DFT results

At the LDA level, rock-salt PbSe (Fm-3m) shows a calculated VBM–CBM gap of 0.32 eV. In experiments on it, the band gap is 0.27 eV (approximate).

According to HSE06@PBE, the (3 1 1) surface of c-elemental silicon (9.8 Å thick hydrogen-passivated film) has a calculated VBM–CBM gap of 1.97 eV. Experiment gives bulk Si (diamond cubic, Fd-3m) a band gap of 1.12 eV (300 K, absorptance spectroscopy with Tauc analysis).

According to r²SCAN, the (1 0 0) surface of orthorhombic OsS2 (osmium(IV) sulfide) (Pnnm, No. 58) (t_film = 9.0 Å) has a calculated VBM–CBM gap of 0.00 eV. In experiments on bulk OsS2 (Pa-3), the optical gap is 2.0 eV (300 K, direct).

According to HSE06@PBE, the (1 0 0) surface of t-zirconium oxide (t_film = 9.0 Å) has a calculated VBM–CBM gap of 4.90 eV. In experiments on bulk ZrO2 (tetragonal, P42/nmc), the band gap is 5.8 eV.

At the revPBE level, the (1 0 0) surface of tetragonal WGeSi (I4mm, No. 107) (t_film = 6.6 Å) shows a calculated VBM–CBM gap of 0.00 eV.

At the HSE06@PBE level, monoclinic ordered K2Sn0.75Si0.25O3 (Pm, No. 6) shows a calculated VBM–CBM gap of 3.93 eV.

At the rev-vdW-DF2 level, rhombohedral ordered Sc0.75Al0.25N (R-3m, No. 166) shows a calculated VBM–CBM gap of 0.21 eV.

At the r2SCAN+D3(BJ)-ATM level, monoclinic ordered Hf0.6Zr0.4S1.8Se0.2 (Cm, No. 8) shows a calculated VBM–CBM gap of 1.06 eV.

According to r²SCAN, the (0 1 0) surface of orthorhombic ordered Ta0.5Nb0.5 (Cmmm, No. 65) (t_film = 13.9 Å) has a calculated VBM–CBM gap of 0.00 eV.

According to PBEsol+D3(BJ), wurtzite zinc monoselenide has a calculated VBM–CBM gap of 1.22 eV. In the lab, ZnSe (P63mc) shows a band gap of 2.8 eV (wurtzite, 300 K, direct).

At the PBE+D4 level, the (1 0 0) surface of orthorhombic Au3Bi (Pmmn, No. 59) (t_film = 4.6 Å) shows a calculated VBM–CBM gap of 0.00 eV.

At the PBE+D3(BJ) level, a nanosheet of rhombohedral MoAsF (R3m, No. 160) (1-layer) shows a calculated VBM–CBM gap of 1.13 eV.